Computed values

- Ga2NiFe4 [R-3m], ε_biax = +0.75% in the (0001) plane: PET-OMat-S (machine-learned potential) volume 12.2 Å³/atom
- V2TiSrO8 [P-3m1]: DFT (PBEsol) volume 14.5 Å³/atom
- PdSrSb2O6 [R3], at the lattice parameters of SrPdBi2O6: DFT (PBEsol) elastic constant C11 69.87 GPa, elastic constant C12 84.72 GPa, elastic constant C13 12.32 GPa, elastic constant C33 22.11 GPa, elastic constant C44 2.50 GPa
- IrNi7 [Fm-3m]: MACE-MPA-0 (machine-learned potential) (remark: without LO-TO splitting) top optical phonon 266 cm-1
- SnSb2O6 [C2/c]: DFT (LDA) energy of formation -1.69 eV/atom
- La2Pd2Sn [P4/mbm]: MS-PBEl (remark: doubtful: it includes the strain energy of another functional's geometry) energy of formation -0.94 eV/atom
- Sn2ZrS4Te2 [P-3m1], at 8 GPa: DFT (LDA) volume 20.7 Å³/atom
- Ru2MnTi [P4/mmm]: DFT (PBEsol) density of states within about 0.2 eV of the Fermi level 0.536 states/eV per atom, mean Fermi velocity 4.322 10⁵ m/s, spin polarisation near the Fermi level 55.43 %, largest spin moment on one atom 2.982 μB, magnetocrystalline anisotropy (positive for an easy axis) 0.055 meV/atom, magnetocrystalline anisotropy per volume (positive for an easy axis) 0.649 MJ/m³
- CuKCs4O2S [P4/mmm]: DFT (PBEsol) bulk modulus 23 GPa
- TiHfCa3O7 [I4mm]: WC theoretical band gap 1.69 eV
- Cd2SSe [R-3m]: SOGGA energy of formation -0.48 eV/atom
- Ru3FeCa2Si2P2 [Cm]: PET-OMat-S (machine-learned potential) transverse speed of sound in a polycrystal 3.643 km/s, elastic Debye temperature 474.9 K
- In2ScSiS2 [C2/c], P = 4 GPa: DFT (r2SCAN) longest distance from In to its first shell of neighbours 3.051 Å, change in volume -6.051 %
- WCaSe4 [I41/a]: DFT (LDA) (remark: doubtful: it includes the strain energy of another functional's geometry) energy of formation -0.61 eV/atom
- Ga2CoHf [Cmcm]: vdW-DF2 energy of formation -0.28 eV/atom
- Mg4Sn2S3Se3 [Cm]: DFT (PBEsol) shear modulus (Hill average) 34.06 GPa, Young's modulus (Hill average) 86.29 GPa, Poisson's ratio (Hill average) 0.267, longitudinal speed of sound in a polycrystal 4.950 km/s, transverse speed of sound in a polycrystal 2.792 km/s
- Cd3MgSeTe3 [Amm2]: MACE-MPA-0 (machine-learned potential) energy of formation -0.62 eV/atom
- C8H4N2S2 [P21/c], P = 4 GPa: HSE06+D3(BJ) theoretical band gap 3.40 eV
- SnGeSeTe [R3m], under biaxial strain of +2% in the (10-10) plane, other dimensions fixed: hybrid DFT (HSE06) mean distance to the nearest neighbour 2.828 Å, shortest distance from Te to its first shell of neighbours 2.835 Å, longest distance from Te to its first shell of neighbours 2.854 Å
- Y4La [I4/m]: r2SCAN+D3(BJ)-ATM density of states within about 0.2 eV of the Fermi level 1.595 states/eV per atom, energy relative to the R-3m structure 10.57 meV/atom
- PtCo3 [P-6m2]: DFT (PBEsol) orbital moment of the most magnetic element 0.086 μB
- C13H10P4O5 [C2]: rVV10 energy of formation -0.34 eV/atom
- α-ReCsO4: DFT (PBEsol) volume 21.3 Å³/atom
- Fe3DyB2 [P6/mmm]: DFT (PBEsol) lattice constant a 5.028 Å, lattice constant c 2.897 Å, density 9.206 g/cm³, mean distance to the nearest neighbour 2.192 Å, shortest distance from B to its first shell of neighbours 2.051 Å, longest distance from B to its first shell of neighbours 2.051 Å
- Ca2Ag2GaSn3 [Cm], at 0.5 GPa: HSE12s volume 24.0 Å³/atom
- SnIrTe4 [C2/m], P2/m ordering, 0% unlike pairs: hybrid DFT (HSE06) density of states within about 0.4 eV of the Fermi level 0.354 states/eV per atom
- Ag2ZnSiS4 [I-4], -4.5% biaxial strain in the (001) plane, other dimensions held: hybrid DFT (HSE06) mean distance to the nearest neighbour 2.213 Å, shortest distance from Zn to its first shell of neighbours 2.283 Å, longest distance from Zn to its first shell of neighbours 2.283 Å
- Ga4AlAs5 [I-4]: HSE06@PBE theoretical smallest direct gap 1.532 eV; vs observed: Al0.2Ga0.8As (alloy, F-43m): band gap = 1.7 eV (film, host layers of quantum well solar cell)
- Zn4Cu4ScYSr2 [C2/m]: DFT (PBEsol) (remark: without LO-TO splitting) top optical phonon 216 cm-1
- CuNbO3 [C2/m]: DD-r2SCANH theoretical smallest direct gap 2.628 eV; vs observed: smallest direct gap = 2.09 eV (powder, diffuse reflectance)
- CuGeF4 [C2/c], at 3 GPa: DFT (PBEsol) largest spin moment on one atom 0.640 μB
- Pd2LaSb [Fm-3m]: GW (G₀W₀@PBEsol) density of states within about 0.2 eV of the Fermi level 0.313 states/eV per atom, mean Fermi velocity 6.192 10⁵ m/s